Simulation summary

orthorhombic BaGaAlTe₄ [#23]
functional: MACE-MPA-0 (machine-learned potential)
formation energy per atom: -0.87 eV/atom

CaCeRu2O6 [R32], at 2 GPa
functional: PBEsol+U
magnetic moment per atom: 0.20 μB/atom

orthorhombic AgNiTiO₄ [#74]
functional: PBE+U
V/N: 11.9 Å³/atom

orthorhombic Ta₂SiGe [#47]
functional: PBE
lowest optical-branch frequency at the BZ center (negative for an imaginary mode): -91.21 1/cm

orthorhombic RuAsP [#31], ε = -2.25% along [001], all other strain components zero
functional: PBE
remark: without LO-TO splitting
highest optical phonon frequency at Γ: 458 1/cm

tetragonal EuPbTi₂O₆ [#123]
functional: PBEsol
formation energy per atom: -2.86 eV/atom

triclinic SiO₂ [#1], (001) biaxial strain, ε = +1%
functional: Tersoff (force field)
strain energy: 1.015 meV atom⁻¹
⟨σ∥⟩ (tension positive): 0.880 GPa

AgCuAl3 [Cm], +2.4% uniaxial strain along [100]
functional: r2SCAN
mean lateral strain ε_lat: -1.056 %

cubic Sc₂MnSe₄ [#227], uniaxial [001] strain of -1.5%
functional: PBEsol
D_calc: 4.655 g/cm^3
mean nearest-neighbour (NN) spacing: 2.531 Å
shortest Sc–neighbor distance in the first coordination shell: 2.676 Å
maximum first-shell Sc–neighbour separation r_max: 2.686 Å
mean lateral strain ε_lat: 0.626 %

monoclinic Ga₄GeO₈ [#12], lattice parameters set to In₄GeO₈ values
functional: PBE
electron band mass: 0.16 m₀

rhombohedral Ti₄CrC₅ [#166], (0001) biaxial strain, ε = -1.5%
functional: LAK
magnetic moment per atom: 0.16 μB/atom

tetragonal Ti₂Pt₂SiGe [#115], uniaxial [100] strain of -3.6%
functional: r2SCAN
theoretical direct gap Eg,dir: 0.849 eV

HfSnS₂Se₂, 2D form, -0.8% equibiaxial in-plane strain
functional: PBEsol
work function: 6.05 eV

cubic GeHfO₄ [#216]
functional: PBEsol
remark: without LO-TO splitting
highest optical phonon frequency at Γ: 1019 1/cm

GeSb2S4 [R3m]
functional: r2SCAN+rVV10
theoretical band gap: 0.24 eV

cubic V₆PtSi [#200], -2.25% biaxial (001) strain at constant perpendicular cell length
functional: PBE
mean nearest-neighbour (NN) spacing: 2.370 Å
shortest Si–neighbor distance in the first coordination shell: 2.592 Å
maximum first-shell Si–neighbour separation r_max: 2.633 Å

4H-Ge [P63/mmc], +2.4% biaxial strain in the (0001) plane
functional: TPSS
theoretical band gap: 0.00 eV

tetragonal Cu₃Se₂ [#99]
functional: r2SCAN
V/N: 16.8 Å³/atom
measured: Cu3Se2 (P-421m): volume = 17.56 Å³/atom (diffraction)

hexagonal PbS [#186]
functional: LDA
V/N: 30.0 Å³/atom
measured: PbS (Fm-3m): volume = 26.15 Å³/atom (diffraction)

monoclinic SrC₂N₂S₂ [#15]
functional: GLLB-SC
theoretical band gap: 6.10 eV

rhombohedral Na₂TaNbO₆ [#148]
functional: vdW-DF-cx
remark: doubtful: it includes the strain energy of another functional's geometry
formation energy per atom: -2.66 eV/atom

monoclinic ZnCdW₂O₈ [#3], uniaxial [100] strain of -1.6%
functional: PBE
remark: doubtful
hole effective mass (harmonic mean over directions): 1.227 m₀

rutile TiO₂, (100) biaxial strain, ε = -1.2%
functional: Buckingham (force field)
strain energy: 2.872 meV atom⁻¹
⟨σ∥⟩ (tension positive): -3.820 GPa

MnI2 [C2/m], +1.6% uniaxial strain along [010]
functional: SCAN
magnetic moment per atom: 0.00 μB/atom

SrHfO3 [P4/mbm]
functional: PBE0@PBE
theoretical direct gap Eg,dir: 6.367 eV
measured: SrHfO3 (Pnma): band gap = 6.1 eV (film, spectroscopic ellipsometry)

TeMoO6 [Pmm2]
functional: PBE
V/N: 14.1 Å³/atom

rhombohedral Sc₄YN₅ [#166]
functional: PET-OMAD-S (machine-learned potential)
elastic tensor component C44: 155.8 GPa
Poisson's ratio (Voigt–Reuss–Hill average): 0.185
longitudinal wave velocity of the polycrystalline aggregate: 9.136 km/s
polycrystalline shear wave velocity: 5.681 km/s
ΘD (elastic): 820.0 K

tetragonal Pb₂ZrTiO₆ [#99], (100) biaxial strain, ε = -2%
functional: GLLB-SC
remark: doubtful
electron band mass: 0.46 m₀

cubic PbCaFeBiO₆ [#216]
functional: PBE
D_calc: 7.337 g/cm^3
mean nearest-neighbour (NN) spacing: 2.123 Å
lattice constant a: 8.196 Å
average distance from the Bi site to its 6 nearest neighbors: 2.210 Å

orthorhombic Ba₂CdAs₂ [#36]
functional: revPBE
theoretical band gap: 0.64 eV

trigonal Sn₂BrI₃ [#156]
functional: PBE+D3(BJ)
electron band mass: 0.39 m₀

InGaSe2 [P63mc]
functional: r2SCAN+rVV10
V/N: 27.0 Å³/atom